Simulation summary

* Ti3Pt (space group Pm-3n): DFT (PBE) bulk modulus 158 GPa
* Co2O4H (space group P2/m): r2SCAN meta-GGA density 5.80 g/cm³, energy above competing phases 10 meV/atom, cohesive energy 4.48 eV/atom, states at Fermi level 0.08 per eV per atom
* ScFeSb (space group Pnma): r2SCAN meta-GGA net magnetic moment 0.65 μB/atom
* BaCdO2 (space group P3_121): r2SCANh calculated band gap 2.84 eV
* Zintl phase NaTl: r2SCAN meta-GGA volume 26.2 Å³/atom; vs experiment: volume 25.97 Å³/atom (diffraction)
* hexagonal GdPdAl: r2SCAN meta-GGA shear modulus 34.9 GPa, Young's modulus 94 GPa
* MnAs2O4 (space group P2_1): r2SCAN+U volume 15.6 Å³/atom
* RbNbO3 (space group P4mm): r2SCANh calculated least direct gap 3.94 eV, density 4.66 g/cm³, energy above competing phases 22 meV/atom
* LiOH (space group Imm2): r2SCAN+rVV10 density 1.88 g/cm³, energy above competing phases 105 meV/atom, cohesive energy 3.83 eV/atom; vs experiment: LiOH (P4/nmm): density 1.45 g/cm³ (298 K), cohesive energy 1111.1 kJ/mol (standard enthalpy of atomisation at 298 K)
* LiBO2 (space group Cc): evGW0 from r2SCAN least direct gap by evGW0 12.37 eV; vs experiment: LiBO2 (P21/c): optical gap 7.56 eV (vacuum-UV transmission cutoff)
* K2CaC4 (space group P4_2/nnm): r2SCAN meta-GGA volume 27.1 Å³/atom
* CsAg3S2 (space group P63/mmc): HSEsol calculated band gap 2.36 eV
* Mn2FeO6 (space group P42/mnm): r2SCAN+U formation energy -1.61 eV/atom
* La2OSe2 (space group P-3m1): r2SCAN meta-GGA volume 28.2 Å³/atom
* CsRbO (space group R-3m): r2SCAN meta-GGA density 4.25 g/cm³, energy above competing phases 13 meV/atom, cohesive energy 2.50 eV/atom
* vacancy-ordered double perovskite Cs2ZrI6: r2SCAN+rVV10 density 4.76 g/cm³, energy above competing phases -83 meV/atom, cohesive energy 3.28 eV/atom
* K3LuBr6 (space group P21/c): r2SCAN+rVV10 volume 33.9 Å³/atom
* AlMoO4 (space group Cmmm): r2SCAN+U net magnetic moment 0.00 μB/atom
* DyPt2Si (space group Pnma): r2SCAN meta-GGA energy given off on taking up O2 9.65 eV per molecule, mass that the first step takes up as O2 1.0 %
* ScF3 (space group P6/mmm): r2SCAN meta-GGA formation energy -4.25 eV/atom; vs experiment: ScF3 (Pm-3m): formation enthalpy -1611.7 kJ/mol, or -4.176 eV/atom (298.15 K)
* Lu2Mn2FeGaSi4 (space group P4/mnc): r2SCAN meta-GGA formation energy -0.52 eV/atom
* ScCrN2 (space group Fd-3m): r2SCAN+rVV10 net magnetic moment 0.00 μB/atom
* Ag2SiSe3 (space group Cc): HSEsol net magnetic moment 0.00 μB/atom
* Sc3Hf3NiGa2 (space group P-62m): DFT (PBE) volume 19.9 Å³/atom
* Ni3InN (space group Pm-3m): r2SCAN meta-GGA density 8.96 g/cm³, energy above competing phases -37 meV/atom, cohesive energy 4.37 eV/atom, states at Fermi level 0.30 per eV per atom
* BiCrO4 (space group I4_1/amd): r2SCAN meta-GGA calculated band gap once filled with Li 0.91 eV
* Ba2EuNbO6 (space group C2/m): r2SCAN meta-GGA calculated least direct gap 0.74 eV
* NiCr2O6 (space group P4_2/mnm): r2SCAN meta-GGA largest atomic moment 1.57 μB, magnetisation 0.56 T, size of the spin polarisation at Fermi level 100 %, lead of parallel spins over the best other order 9 meV per magnetic atom
* KFe2AsO5 (space group R3): r2SCAN meta-GGA calculated band gap 1.30 eV
* CoZr4S8 (space group Pm): r2SCAN meta-GGA formation energy -1.64 eV/atom
* Ag3Au2In5Se10 (space group P1): r2SCAN+rVV10 net magnetic moment 0.00 μB/atom
* EuPdGe (space group Pnma): r2SCAN meta-GGA shear modulus 32 GPa, Young's modulus 85 GPa